Formula & Space group & System & experiment & Functional & Remark & Result \\
\hline
monoclinic Ta1 Ti1 W4 & C2/m & - & - & r2SCAN meta-GGA & - & lattice constant a 10.17 Å; lattice constant b 3.178 Å; lattice constant c 6.355 Å; density 16.40 g/cm³; mean distance to the nearest neighbour 2.730 Å; β of the conventional cell 108.2 ° \\
SrMnNiGe2 & F222 & I-4m2 order & - & r2SCAN meta-GGA & - & lattice constant a 5.951 Å; lattice constant b 5.952 Å; lattice constant c 10.61 Å; density 6.127 g/cm³; mean distance to the nearest neighbour 2.619 Å \\
tetragonal Ag3 Ba2 Mg1 Sn4 & P-4m2 & - & - & r2SCAN meta-GGA & - & lattice constant a 4.769 Å; lattice constant c 12.02 Å; density 6.666 g/cm³; mean distance to the nearest neighbour 2.995 Å \\
rhombohedral O1 Tl2 & R-3m & - & a = 3.516, c = 37.84 Å (anti-CdI2 polytype, rhombohedral), density = 10.36 g/cm³ (rhombohedral) & r²SCAN+D3(BJ) & - & lattice constant a 3.521 Å; lattice constant c 38.35 Å; density 10.28 g/cm³; mean distance to the nearest neighbour 2.532 Å \\
hexagonal As1 C2 Hf4 S1 & P-6m2 & -1% uniaxial strain along [0001] & - & r2SCAN meta-GGA & - & lattice constant a 3.411 Å; lattice constant c 12.06 Å; density 11.54 g/cm³; mean distance to the nearest neighbour 2.396 Å; shortest distance from C to its first shell of neighbours 2.293 Å; longest distance from C to its first shell of neighbours 2.319 Å \\
tetragonal O & P42/mnm & - & O2 (solid): density = 1.36 g/cm³ & HSE06+D3 & - & lattice constant a 4.606 Å; lattice constant c 3.600 Å; density 1.391 g/cm³; mean distance to the nearest neighbour 1.209 Å; shortest distance from O to its first shell of neighbours 1.209 Å; longest distance from O to its first shell of neighbours 1.209 Å \\
tetragonal Co1 Mn3 Ni4 & P4/mmm & -1.5% biaxial strain in the (001) plane & - & DFT (PBEsol) & - & lattice constant a 2.388 Å; lattice constant c 14.49 Å; density 9.212 g/cm³; mean distance to the nearest neighbour 2.388 Å; shortest distance from Co to its first shell of neighbours 2.388 Å; longest distance from Co to its first shell of neighbours 2.472 Å \\
monoclinic Hf1 S3 Se5 Zr3 & Cm & at 2 GPa & - & r²SCAN+D3(BJ) & - & lattice constant a 24.36 Å; lattice constant b 3.701 Å; lattice constant c 6.391 Å; density 5.629 g/cm³; mean distance to the nearest neighbour 2.590 Å; shortest distance from Zr to its first shell of neighbours 2.545 Å \\
Ag2CdSiSeTe3 & Cm & Cm order with 50% unlike pairs & - & HSE06 hybrid DFT & - & lattice constant a 8.696 Å; lattice constant b 8.810 Å; lattice constant c 7.604 Å; density 5.633 g/cm³; mean distance to the nearest neighbour 2.533 Å \\
beta-Sb2O3 & - & -2.25% uniaxial strain along [001] & Sb2O3 (Pccn): a = 4.911, b = 12.464, c = 5.412 Å (diffraction, on the paper's own axes); unstrained Sb2O3 (valentinite, Pccn): density = 5.76 g/cm³ & DFT (PBEsol) & - & lattice constant a 4.951 Å; lattice constant c 5.261 Å; density 6.068 g/cm³; mean distance to the nearest neighbour 2.020 Å; shortest distance from Sb to its first shell of neighbours 2.008 Å; longest distance from Sb to its first shell of neighbours 2.070 Å \\
CaIrO3-type Al2O3 & Cmcm & at 3 GPa & Al2O3 (corundum, R-3c) at ambient pressure: density = 3.9 g/cm³ (sapphire) & HSE06 hybrid DFT & - & lattice constant a 2.639 Å; lattice constant b 8.803 Å; lattice constant c 6.906 Å; density 4.221 g/cm³; mean distance to the nearest neighbour 1.856 Å; shortest distance from Al to its first shell of neighbours 1.855 Å \\
orthorhombic Al1 As3 Ga3 P1 & Pmm2 & -1.5% uniaxial strain along [100] & - & HSE06 hybrid DFT & - & lattice constant a 3.915 Å; lattice constant b 7.954 Å; lattice constant c 5.658 Å; density 4.636 g/cm³; mean distance to the nearest neighbour 2.408 Å; shortest distance from Ga to its first shell of neighbours 2.381 Å \\
rhombohedral Hg1 P2 & R3m & - & - & r²SCAN+rVV10 & - & lattice constant a 3.263 Å; lattice constant c 22.24 Å; density 6.380 g/cm³; mean distance to the nearest neighbour 2.584 Å \\
O3-LiCrO2 & - & +1.6% uniaxial strain along [0001] & unstrained LiCrO2 (R-3m): a = 2.898, c = 14.423 Å & DFT (PBEsol) & not the ground state & lattice constant a 2.907 Å; lattice constant c 14.41 Å; density 4.297 g/cm³; mean distance to the nearest neighbour 2.028 Å; shortest distance from Li to its first shell of neighbours 2.142 Å; longest distance from Li to its first shell of neighbours 2.142 Å \\
hexagonal Al1 Ti3 & P63/mmc & - & a = 5.765, c = 4.625 Å, density = 4.15 g/cm³ (α2 (DO19)) & r2SCAN meta-GGA & - & lattice constant a 5.746 Å; lattice constant c 4.631 Å; density 4.278 g/cm³; mean distance to the nearest neighbour 2.809 Å; shortest distance from Ti to its first shell of neighbours 2.804 Å; longest distance from Ti to its first shell of neighbours 2.943 Å \\
orthorhombic Ir5 Ni1 & Amm2 & at 2 GPa & - & r2SCAN meta-GGA & - & lattice constant a 4.359 Å; lattice constant b 2.714 Å; lattice constant c 13.93 Å; density 20.55 g/cm³; mean distance to the nearest neighbour 2.644 Å; shortest distance from Ir to its first shell of neighbours 2.622 Å \\
trigonal S1 Se7 Ti1 Zr3 & P3m1 & +2.4% biaxial strain in the (0001) plane & - & HSE06+D3 & - & lattice constant a 3.795 Å; lattice constant c 24.67 Å; density 4.891 g/cm³; mean distance to the nearest neighbour 2.648 Å; shortest distance from Ti to its first shell of neighbours 2.602 Å; longest distance from Ti to its first shell of neighbours 2.602 Å \\
monoclinic B2 O9 S2 & C2 & at 6 GPa & B2 O9 S2 (C2): a = 7.76, b = 4.166, c = 8.613 Å (quoted from Logemann and Wickleder, on the paper's own axes) & HSE06+D3 & - & lattice constant a 7.698 Å; lattice constant b 4.053 Å; lattice constant c 7.975 Å; density 3.086 g/cm³; mean distance to the nearest neighbour 1.428 Å; shortest distance from S to its first shell of neighbours 1.386 Å \\
tetragonal Fe1 Mn1 Pd1 Rh1 & I-4m2 & - & - & DFT (PBEsol) & - & lattice constant a 3.865 Å; lattice constant c 7.060 Å; density 10.08 g/cm³; mean distance to the nearest neighbour 2.617 Å; shortest distance from Pd to its first shell of neighbours 2.617 Å; longest distance from Pd to its first shell of neighbours 2.733 Å \\
orthorhombic S3 V1 & Cmcm & at 1 GPa & - & r²SCAN+D3(BJ) & - & lattice constant a 3.095 Å; lattice constant b 11.56 Å; lattice constant c 7.202 Å; density 3.793 g/cm³; mean distance to the nearest neighbour 2.351 Å; mean distance from the S site to its first shell of neighbours 2.408 Å \\
monoclinic S3 W2 & P21/m & +0.5% biaxial strain in the (001) plane & - & r2SCAN meta-GGA & - & lattice constant a 6.158 Å; lattice constant b 3.230 Å; lattice constant c 8.658 Å; density 9.177 g/cm³; mean distance to the nearest neighbour 2.399 Å; shortest distance from W to its first shell of neighbours 2.340 Å \\
triclinic C12H8N2Te4 & P-1 & -1% biaxial strain in the (001) plane & - & r²SCAN+D3(BJ) & - & lattice constant a 3.426 Å; lattice constant b 9.270 Å; lattice constant c 10.70 Å; density 3.448 g/cm³; mean distance to the nearest neighbour 1.345 Å; shortest distance from Te to its first shell of neighbours 1.708 Å \\
orthorhombic HgO & - & +0.75% uniaxial strain along [100] & HgO (Pnma): a = 6.612, b = 5.52, c = 3.521 Å (on the paper's own axes); unstrained HgO (montroydite, orthorhombic, Pnma): density = 11.14 g/cm³ & r²SCAN+D3(BJ) & - & lattice constant a 6.737 Å; lattice constant b 5.478 Å; lattice constant c 3.519 Å; density 11.08 g/cm³; mean distance to the nearest neighbour 2.058 Å; shortest distance from O to its first shell of neighbours 2.058 Å \\
tetragonal Ca1 O6 Ru1 Sr2 & I4/m & -2.4% biaxial strain in the (001) plane & - & r2SCAN meta-GGA & - & lattice constant a 5.543 Å; lattice constant c 8.543 Å; density 5.217 g/cm³; mean distance to the nearest neighbour 2.065 Å; shortest distance from Ru to its first shell of neighbours 1.875 Å; longest distance from Ru to its first shell of neighbours 1.977 Å \\